First-principles data

With r²SCAN, we obtain for orthorhombic Be1 F6 Si1 (Imm2) a net magnetization of 0.00 Bohr magnetons per atom.
Experiment gives TeF4 (P212121) a density of 4.21 g/cm³. With r2SCAN+rVV10, we obtain for orthorhombic tellurium tetrafluoride (P212121) a mass density of 4.78 g/cc, an energy relative to competing phases of -196 meV per atom and an atomisation energy per atom of 3.48 eV per atom.
With HSE, we obtain for LiNbO3-type ZnGeO3 (R3c) a formation enthalpy of -1.57 eV per atom.
Calculations on rhombohedral potassium scandium sulfide (KScS2) (R-3m) with HSE yield a formation enthalpy of -1.95 eV per atom.
With r²SCAN, we obtain for half-Heusler LiAlSn a formation enthalpy of -0.23 eV per atom.
With r2SCAN+rVV10, we obtain for rhombohedral silver gold technetium iodide (AgAuTcI6) (R3) a mass density of 6.52 g/cc, an energy relative to competing phases of 28 meV per atom and an atomisation energy per atom of 2.65 eV per atom.
Calculations on orthorhombic intermetallic Re4Os5Pd (Amm2) with r²SCAN yield a bulk modulus B0 of 395 GPa.
With r2SCAN+U, we obtain for orthorhombic Al3 B1 O6 (Pmn21) a mass density of 3.73 g/cc.
In the lab, V2O5 (orthorhombic alpha-V2O5, Pmmn) shows an optical gap of 2.47 eV (powder, UV-Vis absorption). With HSE, we obtain for cubic vanadium pentoxide (I213) a calculated VBM–CBM gap of 4.58 eV.
Calculations on triclinic Cl7 S1 Sb1 (P-1) with r2SCAN+D4 yield an atomic volume of 28.3 Å³/atom.
Calculations on triclinic magnesium nickel antimonide (Mg5Ni3Sb) (P1) with r²SCAN yield a formation enthalpy of -0.20 eV per atom.
Experiment gives Li3BN2 (P42/mnm) a formation enthalpy of -534.5 kJ/mol (high-temperature oxide melt drop solution calorimetry). With r²SCAN, we obtain for monoclinic lithium boron nitride (P21/c) a formation enthalpy of -0.96 eV per atom.
Calculations on orthorhombic yttrium copper oxide (Y2Cu2O5) (Pna21) with a study of an altermagnet's splitting in HSE06 (with r2SCAN's k-mesh correction) (remark: from a coarse k-mesh) yield a mean AM spin splitting at the HSE06 level of 0.005 eV.
Calculations on tetragonal lithium titanium oxide (Li6TiO5) (I4mm) with r²SCAN yield an optical dielectric constant calculated with r2SCAN of 3.40.
With r2SCAN with spin-orbit coupling, we obtain for tetragonal copper cadmium hafnium telluride (Cu2CdHfTe4) (P-42m) a proportion of conduction band edge spin polarization along one axis, r2SCAN meta-GGA of 50 %, a r²SCAN-calculated overall uniaxial share of spin polarisation at the conduction band edge of 50 % and a valley splitting at the valence band maximum (r2SCAN) of 0.000 meV.
Calculations on tetragonal intermetallic BaMg2Pb2 (P4/nmm) with GGA-PBE yield a calculated VBM–CBM gap of 0.00 eV.
Calculations on orthorhombic Ag5 Cl2 P1 S4 (Amm2) with r²SCAN yield a modulus of rigidity of 9 GPa and an E-modulus of 26 GPa.
With r2SCAN+rVV10, we obtain for tetragonal yttrium platinum bromide (YPtBr) (P4/nmm) a formation enthalpy of -1.49 eV per atom.
With GGA-PBE, we obtain for tetragonal scandium nickel silicide (ScNi2Si3) (I4/mmm) a formation enthalpy of -0.67 eV per atom.
Calculations on triclinic ordered B2Te0.5Se2.5 (P1) with r2SCAN+rVV10 yield a formation enthalpy of -0.03 eV per atom.
Calculations on hexagonal titanium osmium silicide (TiOsSi) (P-62m) with GGA-PBE yield an atomic volume of 14.1 Å³/atom.
Calculations on rhombohedral manganese tungsten fluoride (MnWF6) (R-3) (pH: 7) with a Pourbaix diagram (r2SCAN+U, with tabulated energies of ions and oxides) yield a Gibbs free energy relative to the stable Pourbaix phases at 1.23 V and pH 7 of 0.85 eV per atom, a mole fraction of constituent elements other than O and H leached or evolved as gas at 1.23 V, pH 7 of 88 % and a volume ratio of oxygen-containing solid products to the parent phase at pH 7 and 1.23 V of 0.2.
Calculations on Ba4Mn3SnO12 (R-3m) with r2SCAN+U yield a mass density of 6.40 g/cc and an energy relative to competing phases of -3 meV per atom.
Calculations on orthorhombic lithium cobalt nitride (LiCoN) (Pnma) with r²SCAN yield a mass density of 4.82 g/cc, an energy relative to competing phases of 146 meV per atom, an atomisation energy per atom of 3.82 eV per atom and a DOS at EF of 0.03 per eV per atom.